## CaMoN2 (I-42d)
PBE results
volume: 14.2 Å³ per atom

## KBaGaTe5 (I4/mcm)
r2SCAN+rVV10 results
volume: 33.9 Å³ per atom

## RbLiZrF6 (P4/nmm)
r2SCAN results
volume: 16.0 Å³ per atom

## Rb2CuHgBr6 (C2/c)
r2SCAN+rVV10 results
volume: 31.8 Å³ per atom

## strontium metasilicate (P2_12_12_1)
PBE results
volume: 14.7 Å³ per atom
measured: SrSiO3 (C2/c): volume 14.87 Å³/atom (293 K, diffraction)

## Sc2Zr7In (P2_1/m)
r2SCAN results
volume: 23.3 Å³ per atom

## Nb2PbC (P-3m1)
r2SCAN results
volume: 18.0 Å³ per atom

## Ta2NiB6 (P6mm)
r2SCAN results
volume: 8.9 Å³ per atom

## BaFe4O5 (Immm)
r2SCAN+U results
volume: 12.2 Å³ per atom

## rubidium cadmium bromide (Pnma)
HSEsol results
volume: 30.9 Å³ per atom

## antipolar orthorhombic zirconia
HSE06 results
volume: 11.2 Å³ per atom
measured: ZrO2 (P21/c): volume 11.70 Å³/atom (diffraction)

## NaMnP (P4/nmm)
HSE06 results
volume: 19.6 Å³ per atom

## cesium tin iodide (Cmcm)
r2SCAN results
volume: 45.5 Å³ per atom
measured: CsSnI3 (Pnma): volume 43.59 Å³/atom (300 K, diffraction)

## CsPdCl3 (Ibam)
r2SCAN+rVV10 results
volume: 29.8 Å³ per atom

## Cu2BeSiTe4 (I-4)
r2SCAN results
volume: 25.0 Å³ per atom

## Th2Ta6O19 (P6_3/mcm)
r2SCAN results
volume: 13.1 Å³ per atom